Calculated properties

r2SCAN run on NaHg2GaS4 in I-42m finished: density = 5.275 g/cm^3, mean distance to the closest neighbouring atom = 2.406 Å, a-axis length = 6.117 Å, lattice constant c = 10.47 Å, average nearest-neighbor distance at the 4-coordinate Na site = 2.719 Å
Stillinger-Weber (force field) run on CdHgZnSe3 in P3m1 finished: VRH shear modulus G = 25.54 GPa, Young's modulus (Voigt–Reuss–Hill average) = 66.72 GPa, c11 = 100.8 GPa, c12 = 42.33 GPa, c13 = 35.89 GPa, c33 = 89.19 GPa
AM05 run on Mo2Al in P63/mmc finished: mean density of states in a window of roughly ±0.2 eV centred on E_F = 0.841 states/eV per atom
HSE06 run on Mg2CdHgTe4 in I-4 finished: Debye temperature derived from elastic moduli = 168.6 K
r2SCAN run on Ca2AuMg in P4/mmm, fixed Ca2AuAg cell finished: resistivity–mean free path product in the basal plane = 11.59 10⁻¹⁶ Ω m², c-axis resistivity scaling figure of merit (ρ_0λ) = 11.15 10⁻¹⁶ Ω m²
MACE-MPA-0 (machine-learned potential) run on Ag2InAlTe2Se2 in P1 finished: lowest optical-branch frequency at the BZ center (negative for an imaginary mode) = 29.07 1/cm
PBEsol run on PbClBr in P4/nmm finished: average volume per atom = 30 A^3/atom
PBEsol+SOC run on MgAu3 in I4/mmm finished: mean density of states in a window of roughly ±0.2 eV centred on E_F = 0.311 states/eV per atom, average Fermi velocity = 10.72 10⁵ m/s
PBEsol run on BeGeN2 in I-42d, +1.6% (001) biaxial strain finished: calculated E_g (direct) = 2.982 eV [experiment: unstrained BeGeN2 (Pmc21): band gap 4.9 eV (powder, diffuse reflectance)]
PBEsol run on ScHfNi in P4/nmm finished: lowest optical-branch frequency at the BZ center (negative for an imaginary mode) = 88.62 1/cm
PBEsol+U run on MgCdZnO3 in P3m1, -0.5% biaxial strain in the (0001) plane finished: average volume per atom = 13 A^3/atom
OFR2 run on Ba2SnBiO6 in Fm-3m finished: average volume per atom = 15 A^3/atom
r2SCAN+D3(BJ) run on Sc5Nb2O12 in C2/m, -1.5% (100) biaxial strain finished: average volume per atom = 11 A^3/atom
PBEsol run on BaTe in Pm-3m, -1.5% biaxial strain in the (001) plane finished: total energy per atom referenced to zero strain = 5.200 meV per atom, mean in-plane stress σ_∥ (positive = tensile) = -1.492 GPa
HSE06 run on CuAlI4 in I-4 finished: calculated bandgap energy = 4.0 eV
TASK run on InGaB2N4 in Amm2, [010] axis strained uniaxially by +3.6% finished: calculated bandgap energy = 2.6 eV
HSE06 run on Ti2Ni3Pd3 in C222 finished: K_0 = 196 GPa
r2SCAN run on K3Co2BiO6 in C2/m (remark: not the ground state) finished: ΔH_f = -1.3 eV atom⁻¹
B1WC run on SrSeO4 in I41/a finished: calculated E_g (direct) = 5.589 eV
HSE06 run on Ca3PbS4 in P4/mmm, under 6 GPa pressure finished: calculated bandgap energy = 1.5 eV
r2SCAN run on BaSrTe2 in R3m finished: density = 4.873 g/cm^3, mean distance to the closest neighbouring atom = 3.404 Å, a-axis length = 4.766 Å, lattice constant c = 24.95 Å, shortest interatomic distance involving Sr = 3.360 Å
rVV10 run on Sn2PtS4Se2 in C2/m finished: lowest optical-branch frequency at the BZ center (negative for an imaginary mode) = 51.50 1/cm
r2SCAN+rVV10 run on In5AlP6 in P3m1 finished: average volume per atom = 25 A^3/atom
r2SCAN run on VPd2Al in Fm-3m, fixed VNi2Al cell finished: mean density of states in a window of roughly ±0.2 eV centred on E_F = 0.716 states/eV per atom, average Fermi velocity = 3.591 10⁵ m/s, DOS spin polarization near E_F = 39.80 %, largest on-site spin moment = 1.728 μB